| Compound | Symmetry | Theory | Result | experiment |
|---|---|---|---|---|
| Os6Sr4O19 | I23 | r²SCAN | degree of cancellation of the positive thermal expansivity contribution by negative-γ phonon modes at T = 300 K (r2SCAN meta-GGA) 0.00 %; mean linear thermal expansion coefficient at 300 K within the full quasi-harmonic approximation (r2SCAN) 5.2 ppm/K | - |
| VMn2O5 | C2/c | r²SCAN | degree of cancellation of the positive thermal expansivity contribution by negative-γ phonon modes at T = 300 K (r2SCAN meta-GGA) 10 %; mean linear thermal expansion coefficient at 300 K within the full quasi-harmonic approximation (r2SCAN) 6.5 ppm/K | - |
| Pd9MnLa2 | P4/mmm | r²SCAN | degree of cancellation of the positive thermal expansivity contribution by negative-γ phonon modes at T = 300 K (r2SCAN meta-GGA) 0.00 %; mean linear thermal expansion coefficient at 300 K within the full quasi-harmonic approximation (r2SCAN) 16.7 ppm/K | - |
| grossite (Al4CaO7) | - | r²SCAN | degree of cancellation of the positive thermal expansivity contribution by negative-γ phonon modes at T = 300 K (r2SCAN meta-GGA) 31 %; mean linear thermal expansion coefficient at 300 K within the full quasi-harmonic approximation (r2SCAN) 2.6 ppm/K; absolute deviation from 5 × 10⁻⁶/K of the average CLTE between 300 and 1000 K, calculated with r²SCAN 0.9 ppm/K | linear thermal expansion coefficient 5 10⁻⁶/K (273 to 1123 K) |
| Ti3HgN2 | P63/mmc | r²SCAN | degree of cancellation of the positive thermal expansivity contribution by negative-γ phonon modes at T = 300 K (r2SCAN meta-GGA) 0.00 %; mean linear thermal expansion coefficient at 300 K within the full quasi-harmonic approximation (r2SCAN) 8.3 ppm/K | - |
| β-K2SO4-type Ba2SiO4 | - | r²SCAN | degree of cancellation of the positive thermal expansivity contribution by negative-γ phonon modes at T = 300 K (r2SCAN meta-GGA) 0.00 %; mean linear thermal expansion coefficient at 300 K within the full quasi-harmonic approximation (r2SCAN) 16.1 ppm/K; absolute deviation from 5 × 10⁻⁶/K of the average CLTE between 300 and 1000 K, calculated with r²SCAN 10.47 ppm/K | - |
| PuB2C | R-3m | r²SCAN | degree of cancellation of the positive thermal expansivity contribution by negative-γ phonon modes at T = 300 K (r2SCAN meta-GGA) 0.00 %; mean linear thermal expansion coefficient at 300 K within the full quasi-harmonic approximation (r2SCAN) 6.2 ppm/K; Eα² at 300 K (Young's modulus E, mean linear CTE α from r2SCAN) 10.8 J/(m³ K²) | - |
| FePt5 | Cmmm | r²SCAN | degree of cancellation of the positive thermal expansivity contribution by negative-γ phonon modes at T = 300 K (r2SCAN meta-GGA) 0.00 %; mean linear thermal expansion coefficient at 300 K within the full quasi-harmonic approximation (r2SCAN) 10.2 ppm/K; Eα² at 300 K (Young's modulus E, mean linear CTE α from r2SCAN) 21.9 J/(m³ K²) | - |
| α-AlTi3C2 | - | r²SCAN | degree of cancellation of the positive thermal expansivity contribution by negative-γ phonon modes at T = 300 K (r2SCAN meta-GGA) 0.00 %; mean linear thermal expansion coefficient at 300 K within the full quasi-harmonic approximation (r2SCAN) 6.6 ppm/K | linear thermal expansion coefficient 9 10⁻⁶/K (polycrystal, 298 to 1473 K) |
| Mg2V2O7 | P-1 | r²SCAN | degree of cancellation of the positive thermal expansivity contribution by negative-γ phonon modes at T = 300 K (r2SCAN meta-GGA) 2 %; r2SCAN linear thermal expansion coefficient (LTEC) along the direction of maximum expansion at 300 K 30.7 ppm/K; lowest linear thermal expansion coefficient in any direction at 300 K (r2SCAN) -3.0 ppm/K; lowest axial thermal expansion coefficient α_min at 300 K from r²SCAN -3.0 ppm/K | - |
| Pd2Nb | Immm | r²SCAN | degree of cancellation of the positive thermal expansivity contribution by negative-γ phonon modes at T = 300 K (r2SCAN meta-GGA) 0.00 %; mean linear thermal expansion coefficient at 300 K within the full quasi-harmonic approximation (r2SCAN) 10.2 ppm/K | - |
| PrCa2Si4 | Immm | r²SCAN | degree of cancellation of the positive thermal expansivity contribution by negative-γ phonon modes at T = 300 K (r2SCAN meta-GGA) 0.00 %; mean linear thermal expansion coefficient at 300 K within the full quasi-harmonic approximation (r2SCAN) 14.3 ppm/K | - |
| Nb10C7 | C2/m | r²SCAN | degree of cancellation of the positive thermal expansivity contribution by negative-γ phonon modes at T = 300 K (r2SCAN meta-GGA) 0.00 %; mean linear thermal expansion coefficient at 300 K within the full quasi-harmonic approximation (r2SCAN) 4.9 ppm/K | - |
| SnNb2C MAX phase | - | r²SCAN | degree of cancellation of the positive thermal expansivity contribution by negative-γ phonon modes at T = 300 K (r2SCAN meta-GGA) 0.00 %; mean linear thermal expansion coefficient at 300 K within the full quasi-harmonic approximation (r2SCAN) 7.9 ppm/K | linear thermal expansion coefficient 7.8 10⁻⁶/K (211 MAX phase, polycrystal, dilatometry) |
| Ca3SiO5 | P63mc | r²SCAN | degree of cancellation of the positive thermal expansivity contribution by negative-γ phonon modes at T = 300 K (r2SCAN meta-GGA) 2 %; mean linear thermal expansion coefficient at 300 K within the full quasi-harmonic approximation (r2SCAN) 10.5 ppm/K; Eα² at 300 K (Young's modulus E, mean linear CTE α from r2SCAN) 14.3 J/(m³ K²) | - |
| Sn3Ga2La2 | C2/m | r²SCAN | degree of cancellation of the positive thermal expansivity contribution by negative-γ phonon modes at T = 300 K (r2SCAN meta-GGA) 1 %; mean linear thermal expansion coefficient at 300 K within the full quasi-harmonic approximation (r2SCAN) 15.8 ppm/K | - |
| PbLi3KO4 | P-1 | r²SCAN | degree of cancellation of the positive thermal expansivity contribution by negative-γ phonon modes at T = 300 K (r2SCAN meta-GGA) 0.00 %; mean linear thermal expansion coefficient at 300 K within the full quasi-harmonic approximation (r2SCAN) 19.3 ppm/K; Eα² at 300 K (Young's modulus E, mean linear CTE α from r2SCAN) 29.7 J/(m³ K²) | - |
| Hf2Ni2Rh4B | I4/mmm | r²SCAN | degree of cancellation of the positive thermal expansivity contribution by negative-γ phonon modes at T = 300 K (r2SCAN meta-GGA) 0.00 %; mean linear thermal expansion coefficient at 300 K within the full quasi-harmonic approximation (r2SCAN) 8.2 ppm/K; r2SCAN mismatch in average coefficient of linear thermal expansion at 300 K against a target of 21 × 10⁻⁶/K 13.1 ppm/K | - |
| Ti5CN4 | R-3m | r²SCAN | degree of cancellation of the positive thermal expansivity contribution by negative-γ phonon modes at T = 300 K (r2SCAN meta-GGA) 0.00 %; mean linear thermal expansion coefficient at 300 K within the full quasi-harmonic approximation (r2SCAN) 7.4 ppm/K | TiC0.2N0.8 (alloy, Fm-3m): linear thermal expansion coefficient 9.28 10⁻⁶/K (298 to 1273 K, high-temperature powder XRD) |
| Ni16Sc6Ge7 | Fm-3m | r²SCAN | degree of cancellation of the positive thermal expansivity contribution by negative-γ phonon modes at T = 300 K (r2SCAN meta-GGA) 0.00 %; mean linear thermal expansion coefficient at 300 K within the full quasi-harmonic approximation (r2SCAN) 12.0 ppm/K; estimated high-temperature thermal pressure coefficient (r2SCAN) 5.42 MPa/K | - |
| Al4YLa | F-43m | r²SCAN | degree of cancellation of the positive thermal expansivity contribution by negative-γ phonon modes at T = 300 K (r2SCAN meta-GGA) 0.00 %; mean linear thermal expansion coefficient at 300 K within the full quasi-harmonic approximation (r2SCAN) 12.0 ppm/K | - |
| YBCO (Ba2YCu3O7) | - | r²SCAN | degree of cancellation of the positive thermal expansivity contribution by negative-γ phonon modes at T = 300 K (r2SCAN meta-GGA) 0.00 %; mean linear thermal expansion coefficient at 300 K within the full quasi-harmonic approximation (r2SCAN) 16.1 ppm/K; Eα² at 300 K (Young's modulus E, mean linear CTE α from r2SCAN) 34.6 J/(m³ K²) | linear thermal expansion coefficient 11.36 10⁻⁶/K (ceramic, 298 to 500 K, 65% dense, in air, from fit to data, pushrod dilatometry) |
| Ta3HfC2 | P-3m1 | r²SCAN | degree of cancellation of the positive thermal expansivity contribution by negative-γ phonon modes at T = 300 K (r2SCAN meta-GGA) 0.00 %; mean linear thermal expansion coefficient at 300 K within the full quasi-harmonic approximation (r2SCAN) 4.7 ppm/K | - |
| scheelite HfGeO4 | - | r²SCAN | degree of cancellation of the positive thermal expansivity contribution by negative-γ phonon modes at T = 300 K (r2SCAN meta-GGA) 2 %; mean linear thermal expansion coefficient at 300 K within the full quasi-harmonic approximation (r2SCAN) 4.8 ppm/K; r2SCAN linear thermal expansion coefficient (LTEC) along the direction of maximum expansion at 300 K 7.2 ppm/K; lowest linear thermal expansion coefficient in any direction at 300 K (r2SCAN) 3.4 ppm/K; lowest axial thermal expansion coefficient α_min at 300 K from r²SCAN 3.4 ppm/K; r2SCAN thermal expansion anisotropy α_max − α_min over the three axes at 300 K 3.76 ppm/K | - |
| Hf2Ba3O7 | I4/mmm | r²SCAN | degree of cancellation of the positive thermal expansivity contribution by negative-γ phonon modes at T = 300 K (r2SCAN meta-GGA) 1 %; mean linear thermal expansion coefficient at 300 K within the full quasi-harmonic approximation (r2SCAN) 8.5 ppm/K; r2SCAN linear thermal expansion coefficient (LTEC) along the direction of maximum expansion at 300 K 10.6 ppm/K; lowest linear thermal expansion coefficient in any direction at 300 K (r2SCAN) 6.7 ppm/K; lowest axial thermal expansion coefficient α_min at 300 K from r²SCAN 6.7 ppm/K; r2SCAN thermal expansion anisotropy α_max − α_min over the three axes at 300 K 3.89 ppm/K | - |
| Fe8CoZn3O16 | P-4m2 | r²SCAN | degree of cancellation of the positive thermal expansivity contribution by negative-γ phonon modes at T = 300 K (r2SCAN meta-GGA) 1 %; mean linear thermal expansion coefficient at 300 K within the full quasi-harmonic approximation (r2SCAN) 7.3 ppm/K; r2SCAN-calculated strength of the thermoelastic relaxation at 300 K 7.91 parts per thousand | - |
| kesterite ZnAg2GeS4 | - | r²SCAN | degree of cancellation of the positive thermal expansivity contribution by negative-γ phonon modes at T = 300 K (r2SCAN meta-GGA) 22 %; mean linear thermal expansion coefficient at 300 K within the full quasi-harmonic approximation (r2SCAN) 7.6 ppm/K; r2SCAN-calculated strength of the thermoelastic relaxation at 300 K 5.33 parts per thousand | - |
| Ti2Al4C5 | R-3m | r²SCAN | degree of cancellation of the positive thermal expansivity contribution by negative-γ phonon modes at T = 300 K (r2SCAN meta-GGA) 0.00 %; mean linear thermal expansion coefficient at 300 K within the full quasi-harmonic approximation (r2SCAN) 7.5 ppm/K | - |
| LaTi4S8 | R-3m | r²SCAN | degree of cancellation of the positive thermal expansivity contribution by negative-γ phonon modes at T = 300 K (r2SCAN meta-GGA) 3 %; mean linear thermal expansion coefficient at 300 K within the full quasi-harmonic approximation (r2SCAN) 11.4 ppm/K | - |
| AlSc2 | P63/mmc | r²SCAN | degree of cancellation of the positive thermal expansivity contribution by negative-γ phonon modes at T = 300 K (r2SCAN meta-GGA) 0.00 %; mean linear thermal expansion coefficient at 300 K within the full quasi-harmonic approximation (r2SCAN) 11.1 ppm/K | - |
| GaSc3C | Pm-3m | r²SCAN | degree of cancellation of the positive thermal expansivity contribution by negative-γ phonon modes at T = 300 K (r2SCAN meta-GGA) 1 %; mean linear thermal expansion coefficient at 300 K within the full quasi-harmonic approximation (r2SCAN) 8.0 ppm/K | - |
| ordered ZrSn0.25Si0.75 | P21/m | r²SCAN | degree of cancellation of the positive thermal expansivity contribution by negative-γ phonon modes at T = 300 K (r2SCAN meta-GGA) 0.00 %; mean linear thermal expansion coefficient at 300 K within the full quasi-harmonic approximation (r2SCAN) 8.6 ppm/K | - |